Computed values

Q: What does r2SCAN give for Ra2AsI [R-3m, rhombohedral] (-3% uniaxial strain along [11-20], other dimensions held)?
A: The lowest zone-center optical phonon frequency (negative if imaginary) is 49.84 cm-1, the direction-averaged optical dielectric constant is 5.399 and the polarization-averaged long-wavelength refractive index is 2.324.

Q: What does PBEsol give for La2LuSnN [P4/mmm, tetragonal]?
A: The basal-plane resistivity scaling figure of merit (ρ0λ) is 13.72 10⁻¹⁶ Ω m², the ρ × λ parallel to the c axis is 14.32 10⁻¹⁶ Ω m², the ν_VRH is 0.270, the isotropic aggregate VP is 4.156 km s⁻¹, the aggregate shear-wave velocity VS is 2.332 km s⁻¹ and the Debye temperature from elastic constants is 268.1 K.

Q: What does HSE06+D3 give for Cu2SnBr6 [R-3, rhombohedral] (at 8 GPa)?
A: The lowest zone-center optical phonon frequency (negative if imaginary) is 33.91 cm-1.

Task: estimate the PET-OMat-S (machine-learned potential) result for MnPbO3 [R-3, rhombohedral] (remark: without LO-TO splitting).
Answer: top zone-centre optical mode 648 cm-1

Q: What does vdW-DF-cx give for InAt3 [C2/m]?
A: The me* is 0.13 m_e.

Task: estimate the SCAN+rVV10 result for ZrTiS4 [P-1].
Answer: energy of mixing ΔE_mix (reference states: TiS2 and ZrS2, both in space group P21/c) 15.87 meV atom⁻¹

Q: What does WC give for LiSrZnF6 [P312, trigonal] (+1.5% biaxial strain in the (0001) plane)?
A: The density of states within about 0.2 eV of the Fermi energy is 1.073 states/eV per atom, the energy relative to the unstrained structure is 1.033 meV atom⁻¹ and the average in-plane normal stress (+ tensile, − compressive) is 1.073 GPa.

Task: estimate the PBEsol result for BaSrPdAl [R3m, rhombohedral].
Answer: bulk modulus B0 20 GPa

Task: estimate the r2SCAN result for ε-Mn4N.
Answer: density of states within about 0.2 eV of the Fermi energy 0.848 states/eV per atom, spin polarization around the Fermi energy -63.50 % and highest spin moment of any atom 3.967 Bohr magnetons
Experiment gives it an ordered moment of 3.8 μB (for Mn, 1a site).

Q: What does HSE06+D3(BJ) give for Hf2SnS4Se2 [Cm, monoclinic]?
A: The me* is 0.51 m_e.

Task: estimate the r2SCAN-L result for Mo3Nb [Cmcm, orthorhombic].
Answer: theoretical band gap 0.00 eV

Q: What does r2SCAN+SOC give for LaYH4 [P4/mmm] (1 + 1 superlattice)?
A: The density of states within about 0.4 eV of the Fermi energy is 0.266 states/eV per atom, the ħω_p (directional average) is 3.988 eV, the in-plane Drude plasma frequency is 3.965 eV, the c-axis unscreened plasma energy is 4.035 eV, the ρ0λ averaged over transport directions is 17.45 10⁻¹⁶ Ω m² and the basal-plane resistivity scaling figure of merit (ρ0λ) is 17.23 10⁻¹⁶ Ω m².

Task: estimate the vdW-DF result for LaInTe2 [R3m, rhombohedral] (+2% uniaxial strain along [11-20], other dimensions held).
Answer: theoretical minimum direct band gap 1.710 eV

Task: estimate the r2SCAN+D3(BJ) result for TaTiHf2Nb2Si4 [P2/m, monoclinic].
Answer: volume 16.1 A^3/atom

Q: What does PET-OMat-S (machine-learned potential) give for VNi2Ga [P4/mmm, tetragonal] (remark: without LO-TO splitting)?
A: The top zone-centre optical mode is 266 cm-1.

Q: What does MS0 give for NaLuPo2 [R-3m]?
A: The E_form is -0.97 eV atom⁻¹.

Q: What does HSE06 give for YScAg2 [P4/mmm, tetragonal] (on the lattice of YScCu2)?
A: The theoretical band gap is 0.00 eV.

Task: estimate the HSE06 result for Cd2VO4 [C2/m].
Answer: theoretical band gap 2.69 eV

Task: estimate the GW (G0W0@r2SCAN) result for tetradymite-type Bi2Te2Se.
Answer: theoretical minimum direct band gap 0.668 eV
Experimentally, Bi2Te2Se (R-3m) has a band gap of 0.3 eV (kawazulite, rhombohedral tetradymite-type, single crystal, 295 K, infrared reflectance with Kramers-Kronig analysis).

Task: estimate the r2SCAN result for Mn3Co [Pm-3m, cubic] (on the lattice of Mn3Ir).
Answer: density of states within about 0.2 eV of the Fermi energy 0.489 states/eV per atom, average Fermi velocity 4.551 10⁵ m/s, spin polarization around the Fermi energy -46.26 % and highest spin moment of any atom 3.958 Bohr magnetons

Task: estimate the PBEsol result for Ca3Ag2Zn [Cmmm, orthorhombic].
Answer: bulk modulus B0 41 GPa

Q: What does HSE06 give for SrAuO2 [C2/m]?
A: The theoretical minimum direct band gap is 2.875 eV.

Task: estimate the PBEsol result for Al2Te5 [I4/m, tetragonal].
Answer: E_form -0.29 eV atom⁻¹

Q: What does TPSS give for MnZrF6 [Fm-3m] (on the lattice of MnTiF6)?
A: The magnetic moment is 0.62 μ_B/atom.

Q: What does LDA give for half-Heusler ZrRuTe (+0.8% uniaxial strain along [111])?
A: The energy relative to the unstrained structure is 0.675 meV atom⁻¹ and the uniaxial stress σ (positive in tension) is 1.373 GPa.

Task: estimate the HISS result for CaBi2ZrO6 [R-3, rhombohedral].
Answer: theoretical band gap 4.58 eV

Task: estimate the HSE06 result for SrPdZnAl2 [I4mm, tetragonal].
Answer: bulk modulus B0 64 GPa

Task: estimate the PET-OMAD-S (machine-learned potential) result for NaSr2LaSe4 [P2/m, monoclinic] (remark: without LO-TO splitting).
Answer: top zone-centre optical mode 164 cm-1

Q: What does MVS give for MoWO6 [Pma2, orthorhombic] (remark: doubtful)?
A: The me* is 0.45 m_e.

Q: What does MACE-MPA-0 (machine-learned potential) give for Sn3Si2 [I4_1/amd, tetragonal]?
A: The elastic constant C44 is 21.42 GPa, the ν_VRH is 0.356, the HV (empirical estimate) is 2.631 GPa, the isotropic aggregate VP is 4.037 km s⁻¹, the aggregate shear-wave velocity VS is 1.907 km s⁻¹ and the Debye temperature from elastic constants is 209.0 K.

Q: What does SevenNet-l3i5 (machine-learned potential) give for PbV2O6 [P-31m]?
A: The elastic constant C44 is 30.54 GPa, the ν_VRH is 0.330, the isotropic aggregate VP is 4.843 km s⁻¹, the aggregate shear-wave velocity VS is 2.441 km s⁻¹ and the Debye temperature from elastic constants is 344.3 K.

Task: estimate the PET-OMAD-S (machine-learned potential) result for SrNiF6 [R-3m, rhombohedral].
Answer: volume 12.1 A^3/atom
In the lab, it shows a volume of 12.02 Å³/atom (diffraction).